Computed values

When Cd2Zn2Se2TeS (P31m) is calculated with GGA-PBEsol, the formation energy is -0.55 eV/atom. When unstrained ZnSe (wurtzite, P63mc) is measured, the band gap is 2.8 eV (300 K, direct). We ran HSE06@PBE on wurtzite ZnSe (P63mc) (-1% biaxial strain in the (0001) plane) and found that its computed smallest direct gap is 2.174 eV. We ran WC on YReRu$_2$Si$_2$ (Cmmm) and found that its computed band gap is 0.00 eV. We ran MACE-MPA-0 (machine-learned potential) on AlInGa2O6 (R3) (remark: without LO-TO splitting) and found that its highest zone-center phonon is 650 cm-1. Experimentally, CdTe (P63mc) has a = 4.57, c = 7.47 Å (hexagonal) and a density of 5.9 g/cm³ (wurtzite, 300 K). We ran GGA-PBE on wurtzite CdTe (P6$_3$mc) (wurtzite input cell) and found that its lattice constant a is 4.658 Å, its lattice constant c is 7.639 Å, its density is 5.552 g/cm³, its mean distance to the nearest neighbour is 2.855 Å and its shortest distance from Cd to another atom is 2.855 Å. We ran PET-OMat-S (machine-learned potential) on CSi$_7$ (Cm) (+1.5% biaxial strain parallel to (001)) and found that its volume is 17.9 Å³/atom. We ran PET-OMat-S (machine-learned potential) on La$_2$MnFeO$_6$ (R$\bar{3}$) and found that its volume is 12.4 Å³/atom. When TaVSe$_5$ (Pmm2) is calculated with HSEsol, the computed smallest direct gap is 0.912 eV. When NdLiOS (P4/nmm) is calculated with MACE-MPA-0 (machine-learned potential), the lowest optical phonon at the zone centre (negative if imaginary) is 78.68 cm⁻¹. When AgIn$_2$ (R3m) is calculated with revPBE, the density of states within about 0.2 eV of the Fermi level is 0.425 states/eV per atom. As measured, GeSb2Te4 (R-3m) has a density of 6.467 g/cm³ (stable, layered, calculated from lattice parameters) and a = 4.25, c = 41 Å (selected-area electron diffraction). When hexagonal GeSb$_2$Te$_4$ is calculated with rev-vdW-DF2, the density is 6.306 g/cm³, the mean distance to the nearest neighbour is 3.008 Å, the lattice constant a is 4.286 Å, the lattice constant c is 41.04 Å and the mean distance from the Ge site to its 6 nearest neighbours is 2.997 Å. We ran GGA-PBEsol on Zr3Nb2C5 (I4/mmm) (at 10 GPa) and found that its density of states within about 0.2 eV of the Fermi level is 0.293 states/eV per atom.